W3MoO12 (P4/mmm, no. 123) was studied in LDA (remark: doubtful: the gap is so narrow that the bands may be inverted), where its hole mass (harmonic mean over directions) equals 1.742 m_e. rubidium fluorosulfite (P2_1/m, no. 11) was studied in PBEsol, where its hole mass (harmonic mean over directions) equals 3.889 m_e. GeBi3SbTe7 (P3m1, no. 156) (+2.4% biaxial strain in the (0001) plane) was studied in LDA (remark: doubtful: the gap is so narrow that the bands may be inverted), where its hole mass (harmonic mean over directions) equals 0.096 m_e. HgZnS2 (Cm, no. 8) (+1.6% biaxial strain in the (001) plane) was studied in r2SCAN, where its hole mass (harmonic mean over directions) equals 0.272 m_e, its energy relative to the unstrained cell equals 2.827 meV/atom and its mean in-plane stress, positive in tension equals 1.290 GPa. Mg3Zn2Cd3S8 (Pm) was studied in PBEsol, where its hole mass (harmonic mean over directions) equals 0.495 m_e. Within LDA, HfZr3O8 (P-4m2, no. 115) (remark: doubtful) is found to have a hole mass (harmonic mean over directions) of 1.215 m_e. Ga3AlO6 (R3, no. 146) was studied in PW91, where its hole mass (harmonic mean over directions) equals 1.525 m_e. Within vdW-DF2, manganese(II) telluride (Cmc2_1, no. 36) (-0.75% uniaxial strain along [010]) is found to have a hole mass (harmonic mean over directions) of 0.756 m_e and a largest spin moment on one atom of 4.202 μB. Experiment gives MnTe (hexagonal, P63/mmc) a hole mass of 0.35 m_e (single crystal, 2.5e+17 carriers per cm³, 100 K, p-type, from thermopower and resistivity). Experiment gives unstrained MnTe (hexagonal NiAs type, P63/mmc) an ordered moment of 4.8 μB (for Mn, neutron diffraction). Within r2SCAN, cubic perovskite cesium magnesium fluoride (-3% uniaxial strain along [111]) is found to have a hole mass (harmonic mean over directions) of 1.202 m_e. RbPbI2Br (Pmmm) (at 3 GPa) was studied in PBEsol, where its hole mass (harmonic mean over directions) equals 0.271 m_e. Within PBE, GaAlN2 (Cm, no. 8) (+2% biaxial strain in the (001) plane, other dimensions held) is found to have a hole mass (harmonic mean over directions) of 0.545 m_e, an energy relative to the unstrained cell of 11.44 meV/atom and a mean in-plane stress, positive in tension of 8.009 GPa. Within PBEsol, YInF6 (P4/mmm, no. 123) (+0.75% biaxial strain in the (110) plane) (remark: doubtful) is found to have a hole mass (harmonic mean over directions) of 3.387 m_e. Within PBEsol, CdHgZn2S4 (P3m1, no. 156) (-3% biaxial strain in the (0001) plane) is found to have a hole mass (harmonic mean over directions) of 0.263 m_e. Within revPBE+D3(BJ), a sheet of AgP2BiSe6 (remark: doubtful) is found to have a hole mass (harmonic mean over directions) of 1.131 m_e. Ga5Al3S8 (P3m1, no. 156) (on the lattice of Ga5Al3Se8) was studied in LDA, where its hole mass (harmonic mean over directions) equals 0.935 m_e. Within PBEsol+D3, Ga2PAs (Pmn21) (-1% biaxial strain in the (001) plane) is found to have a hole mass (harmonic mean over directions) of 0.157 m_e. Within PBEsol, a sheet of Mo2SeS3 (-1.6% uniaxial strain along a shortest lattice vector) is found to have a hole mass (harmonic mean over directions) of 0.611 m_e, an energy relative to the unstrained cell of 3.319 meV/atom and a uniaxial stress, positive in tension of -2.199 N/m. Within vdW-DF, HfZrO4 (P-4m2) (on the lattice of HfTiO4) is found to have a hole mass (harmonic mean over directions) of 1.006 m_e. Zn4SnSiO8 (I-4) (on the lattice of Zn4GeSiO8) was studied in PBEsol (remark: doubtful), where its hole mass (harmonic mean over directions) equals 4.195 m_e. zinc-blende tin carbide was studied in MS2, where its hole mass (harmonic mean over directions) equals 0.165 m_e. Within vdW-DF, MgMnTe2 (Pmn21) (remark: not the ground state) is found to have a hole mass (harmonic mean over directions) of 0.405 m_e and a largest spin moment on one atom of 4.684 μB. InGa3Te4 (P3m1) was studied in PBE+D3 (remark: doubtful: the gap is so narrow that the bands may be inverted), where its hole mass (harmonic mean over directions) equals 0.102 m_e. Within LDA, Sr2TiSnO6 (P4/mmm, no. 123) (+3.38% shear strain between [001] and [100]) is found to have a hole mass (harmonic mean over directions) of 1.104 m_e. Li2TaNbS6 (R3, no. 146) (-1% biaxial strain in the (0001) plane) was studied in PBE, where its hole mass (harmonic mean over directions) equals 0.687 m_e, its energy relative to the unstrained cell equals 1.263 meV/atom and its mean in-plane stress, positive in tension equals -0.962 GPa. Within PBEsol, w-boron nitride (+3% uniaxial strain along [0001], other dimensions held) is found to have a hole mass (harmonic mean over directions) of 0.679 m_e. Within PBE+U, Pb2Zn2Se3Te (Pm, no. 6) is found to have a hole mass (harmonic mean over directions) of 0.631 m_e. Within PBE, a two-dimensional crystal of WMo3SSe7 (-2% biaxial strain in its plane) is found to have a hole mass (harmonic mean over directions) of 0.631 m_e, an energy relative to the unstrained cell of 11.78 meV/atom and a mean in-plane stress, positive in tension of -3.019 N/m. Within r2SCAN, Cd4MgSe5 (I-4m2, no. 119) is found to have a hole mass (harmonic mean over directions) of 0.324 m_e. Within GLLB-SC, Mg2PBr (R3m, no. 160) (-3% biaxial strain in the (11-20) plane, other dimensions held) (remark: doubtful) is found to have a hole mass (harmonic mean over directions) of 0.562 m_e. Within LDA, HfZrS4 (P-3m1, no. 164) (-1.6% uniaxial strain along [1-100]) is found to have a hole mass (harmonic mean over directions) of 0.587 m_e. Within PBEsol, scandia (C2/m, no. 12) is found to have a hole mass (harmonic mean over directions) of 2.574 m_e and a highest zone-centre vibration of the computed cell of 664.9 cm⁻¹. Pb3TiF10 (Pmmm, no. 47) was studied in LDA, where its hole mass (harmonic mean over directions) equals 1.370 m_e.